With r²SCAN, we obtain for Cu1 Ga1 Mg2 Se4 [I4̄, No. 82] (under 4 GPa pressure) a volume per atom of 22.6 Å³ per atom.

With MACE-MPA-0 (machine-learned potential), we obtain for Rb3TcO4 [I-42m] a volume per atom of 22.3 Å³ per atom.

With r²SCAN, we obtain for Ag1 Fe2 Sb1 Te4 [I4̄2m, No. 121] (remark: not the ground state; doubtful: two programs disagree under PBEsol) a volume per atom of 31.3 Å³ per atom.

In the lab, unstrained Nb1 Te2 (C2/m) shows a volume of 26.20 Å³/atom (diffraction). Calculations on Nb1 Te2 [P6̄m2, No. 187] (uniaxial strain ε = -1% along [11̄00]) with HSE06+D3(BJ) yield a volume per atom of 23.8 Å³ per atom.

Calculations on Sr2FeCrSe6 [Fm-3m] with MACE-MPA-0 (machine-learned potential) yield a volume per atom of 24.1 Å³ per atom.

Calculations on Br6 Ge2 Pb1 [C2/m, No. 12] with r2SCAN+rVV10 yield a volume per atom of 31.4 Å³ per atom.

Calculations on C1 Co2 La1 Si2 Y1 [Cm, No. 8] with PET-OMat-S (machine-learned potential) yield a volume per atom of 16.4 Å³ per atom.

Experimentally, Ge1 S2 (I-42d) has a volume of 22.88 Å³/atom (diffraction). With GGA-PBEsol, we obtain for Ge1 S2 [Fd3̄m, No. 227] a volume per atom of 19.1 Å³ per atom.